Calculations on SnC (space group P3m1, no. 156) (+2.4% biaxial strain parallel to (0001), zero out-of-plane strain) with DFT (PBEsol) yield a strain energy Es of 18.83 meV atom⁻¹ and a mean in-plane normal stress in the tension-positive convention of 7.461 GPa.
With SevenNet-0 (machine-learned potential), we obtain for In2Ga3As2Sb3 (space group R3m, no. 160) a softest optical mode frequency at q = 0 (negative if unstable) of 26.80 cm-1.
With DFT (PBEsol), we obtain for Au3InSnBi (space group R3, no. 146) (+1.8% shear, axes [11-20] and [1-100]) a density of electronic states g(E) within roughly 0.2 eV on either side of the Fermi level of 0.418 states/eV per atom, a strain energy Es of 0.163 meV atom⁻¹ and a shear stress τ of 0.105 GPa.
Calculations on LiBaSrO6I (space group R3, no. 146) with DFT (PBEsol) (remark: doubtful) yield a hole conductivity effective mass (directional harmonic mean) of 1.469 m₀.
With r2SCAN+D3(BJ)-ATM, we obtain for A15 V3Si (uniaxially strained by -1% along [110]) an average volume per atom of 12.6 Å³/atom. Experimentally, unstrained V3Si (Pm-3n) has a volume of 13.15 Å³/atom (diffraction).
With DFT (r2SCAN), we obtain for Zn2YSi2 (space group P4/mmm, no. 123) a lattice constant a of 3.991 Å, a cell length c of 5.444 Å, a theoretical density of 5.281 g cm⁻³, a mean nearest-neighbour (NN) spacing of 2.540 Å and an average distance d_avg from Zn to the 8 nearest atoms of 2.684 Å.
Calculations on InSnSb (space group P6_3mc, no. 186) (uniaxially strained by -1.2% along [0001]) with mBEEF (remark: doubtful) yield a density of electronic states g(E) within roughly 0.2 eV on either side of the Fermi level of 0.398 states/eV per atom.
With DFT (r2SCAN), we obtain for ZrMoN (space group P4/nmm, no. 129) (under an applied pressure of 12 GPa) an average volume per atom of 12.9 Å³/atom.
With DFT (PBEsol), we obtain for chalcopyrite CdSnAs2 an average volume per atom of 27.9 Å³/atom.
With DFT (LDA), we obtain for Sr2Cu3O5 (space group Cmmm, no. 65) a density of electronic states g(E) within roughly 0.4 eV on either side of the Fermi level of 0.281 states/eV per atom.
Calculations on Ga5PBi2Sb2 (space group R3m) with HSE12s yield a computed band gap Eg of 0.00 eV.
With hybrid DFT (HSE06), we obtain for TaRu2Sb (space group P4/mmm, no. 123) (at the lattice parameters of HfRu2Sb) a density of electronic states g(E) within roughly 0.2 eV on either side of the Fermi level of 0.637 states/eV per atom and an average Fermi velocity of 4.450 10⁵ m/s.
Calculations on ZnInGaSe4 (space group I-4) with PET-OMAD-S (machine-learned potential) (remark: without LO-TO splitting) yield a highest optical phonon frequency at Γ of 254 cm-1.
With hybrid DFT (HSE06), we obtain for RuIr2 (space group P-3m1, no. 164) a density of electronic states g(E) within roughly 0.2 eV on either side of the Fermi level of 0.641 states/eV per atom and an average Fermi velocity of 8.667 10⁵ m/s.
Calculations on hR24-WB3 (space group R-3m, no. 166) with hybrid DFT (HSE06) (remark: without LO-TO splitting) yield a highest optical phonon frequency at Γ of 1000 cm-1.
Calculations on CaMgHfZrN4 (space group P2/m) with hybrid DFT (HSE06) yield an average volume per atom of 12.3 Å³/atom.